Simulation summary

| crystal | space group | method | remark | result | experiment |
|---|---|---|---|---|---|
| antifluorite Na2O | - | DFT (r2SCAN) | - | calculated band gap 2.53 eV | - |
| rutile SnO2 | - | vdW-DF3-opt2 | - | longitudinal speed of sound 6.66 km/s; transverse speed of sound 3.57 km/s; Debye temperature 500 K | longitudinal speed of sound = 7.05 km/s, transverse speed of sound = 3.81 km/s, Debye temperature = 563 K (rutile) |
| Co4Nb2O9 | P-3c1 | r²SCAN+D3 | D3 may have made this false | volume 10.7 Å³ per atom | volume = 10.96 Å³/atom (diffraction) |
| rock-salt RbCl | Fm-3m | BEEF-vdW | without LO-TO splitting | highest zone-center phonon frequency 104 cm⁻¹ | RbCl (Fm-3m): highest zone-centre phonon = 118 cm⁻¹ (film, far-infrared transmission) |
| 1T-TiSe2 | - | DFT-PBE | - | volume 24.4 Å³ per atom | volume = 21.60 Å³/atom (diffraction) |
| ottemannite Sn2S3 | - | BEEF-vdW | - | calculated least direct gap 1.01 eV | - |
| tetragonal HfAg | P4/nmm | vdW-DF-cx | - | volume 18.8 Å³ per atom | - |
| SeO2 | P42/mbc | r²SCAN+D4 | - | lattice constant a 8.327 Å; lattice constant c 5.072 Å | a = 8.36, c = 5.07 Å (downeyite) |